Calculated properties

* ScRhZnAu [Pmmm]: HSEsol density of states within about 0.2 eV of the Fermi energy 0.366 states/eV per atom, average Fermi velocity 6.180 10⁵ m/s
* β-V$_{2}$N: SCAN+rVV10 density of states within about 0.2 eV of the Fermi energy 0.515 states/eV per atom
* BaIrGe [P4/nmm], +1.5% biaxial strain in the (001) plane: GGA-PBEsol density of states within about 0.2 eV of the Fermi energy 0.691 states/eV per atom, ⟨σ$_{∥}$⟩ (tension positive) 1.507 GPa
* Pd2Au2Zn [I4/mmm]: WC density of states within about 0.2 eV of the Fermi energy 0.269 states/eV per atom
* Y3GeTe2 [P-3m1]: r2SCAN+SOC density of states within about 0.2 eV of the Fermi energy 0.332 states/eV per atom
* HfZr$_{2}$ [I4/mmm, No. 139]: vdW-DF2 density of states within about 0.2 eV of the Fermi energy 1.626 states/eV per atom, average Fermi velocity 3.527 10⁵ m/s
* Pt$_{2}$Zn$_{2}$Si [P$\bar{3}$m1, No. 164]: BLYP (remark: doubtful: it relaxed to a cell whose proportions differ from the given one's by over 8%) density of states within about 0.2 eV of the Fermi energy 0.323 states/eV per atom
* ordered Co$_{2}$Ge$_{0.5}$Si$_{0.5}$ [P4/mmm, No. 123], using the Pt$_{4}$GeSi cell parameters: HSE06 hybrid DFT (remark: doubtful: the cell isn't fully relaxed) density of states within about 0.2 eV of the Fermi energy 0.387 states/eV per atom, spin polarisation in the vicinity of the Fermi level -6.53 %, max. atomic spin moment m$_{s}$ 1.864 μB
* PdIn [P6$_{3}$/mmc, No. 194]: HSEsol+SOC density of states within about 0.2 eV of the Fermi energy 0.319 states/eV per atom
* HgSbP [Cm, No. 8], uniaxially strained by -1.6% along [010]: HSE06+D3(BJ) density of states within about 0.2 eV of the Fermi energy 0.026 states/eV per atom
* TiPt5P [P4/mmm]: LDA (VWN) density of states within about 0.2 eV of the Fermi energy 0.617 states/eV per atom
* BaMn$_{2}$Sb$_{2}$ [I4/mmm, No. 139]: HSE06 hybrid DFT (remark: not the ground state; doubtful: it relaxed to a cell whose proportions differ from the given one's by over 8%) density of states within about 0.2 eV of the Fermi energy 0.133 states/eV per atom, spin polarisation in the vicinity of the Fermi level -15.15 %, max. atomic spin moment m$_{s}$ 4.642 μB [experiment: ordered moment = 3.83 μB (tetragonal ThCr2Si2-type, single crystal, for Mn, 6 K, single-crystal neutron diffraction)]
* CaZnSi3 [I4mm]: DFT-LDA density of states within about 0.2 eV of the Fermi energy 0.294 states/eV per atom
* Fe$_{2}$Pd$_{4}$CuPt [Cmmm, No. 65], at 4 GPa: AM05 density of states within about 0.2 eV of the Fermi energy 0.706 states/eV per atom, spin polarisation in the vicinity of the Fermi level -38.63 %, max. atomic spin moment m$_{s}$ 3.182 μB
* Hf$_{2}$W$_{3}$ [R$\bar{3}$m, No. 166]: optB88-vdW density of states within about 0.2 eV of the Fermi energy 0.932 states/eV per atom
* Fe$_{6}$SiGe$_{2}$ [P$\bar{6}$2m, No. 189]: HSE06 hybrid DFT density of states within about 0.2 eV of the Fermi energy 0.351 states/eV per atom, spin polarisation in the vicinity of the Fermi level -30.81 %, max. atomic spin moment m$_{s}$ 3.135 μB
* MnPd5P [P4/mmm]: GGA-PBEsol density of states within about 0.2 eV of the Fermi energy 0.288 states/eV per atom, spin polarisation in the vicinity of the Fermi level 48.50 %, modulus of rigidity (Hill average) 71.65 GPa, Hill Young's modulus E$_{H}$ 190.7 GPa, elastic stiffness constant C$_{11}$ 265.6 GPa, elastic stiffness constant C$_{12}$ 171.1 GPa
* GdYIr$_{3}$Ga [R3m, No. 160], at 4 GPa: GGA-PBEsol density of states within about 0.2 eV of the Fermi energy 0.556 states/eV per atom, spin polarisation in the vicinity of the Fermi level 0.42 %, max. atomic spin moment m$_{s}$ 6.968 μB
* SrAl$_{2}$ [I4$_{1}$/amd, No. 141], using the SrZn$_{2}$ cell parameters: GGA-PBEsol density of states within about 0.2 eV of the Fermi energy 0.715 states/eV per atom, Drude plasma energy ħω_p averaged over directions 4.216 eV, basal-plane Drude plasma energy ħω_p 4.280 eV, intraband plasma frequency ω$_{p}$ (E ∥ c) 4.085 eV, bulk resistivity × MFP, directional mean 13.36 10⁻¹⁶ Ω m², bulk resistivity × MFP, basal plane 12.36 10⁻¹⁶ Ω m²
* V$_{5}$Cr [P4/mmm, No. 123]: PBEsol+SOC density of states within about 0.2 eV of the Fermi energy 1.532 states/eV per atom
* CaIrSn$_{3}$ [I4mm, No. 107]: HSE06 hybrid DFT density of states within about 0.2 eV of the Fermi energy 0.306 states/eV per atom
* CaZnSn [P6$_{3}$mc, No. 186], at 1.5 GPa: GGA-PBEsol density of states within about 0.2 eV of the Fermi energy 0.120 states/eV per atom
* TaRuCoZn [F$\bar{4}$3m, No. 216]: GGA-PBEsol density of states within about 0.2 eV of the Fermi energy 0.163 states/eV per atom, average Fermi velocity 3.622 10⁵ m/s, modulus of rigidity (Hill average) 100.3 GPa, Hill Young's modulus E$_{H}$ 264.4 GPa, elastic stiffness constant C$_{11}$ 344.2 GPa, elastic stiffness constant C$_{12}$ 189.3 GPa
* Ta$_{2}$Si [P6$_{3}$/mmc, No. 194]: DFT-LDA density of states within about 0.2 eV of the Fermi energy 0.721 states/eV per atom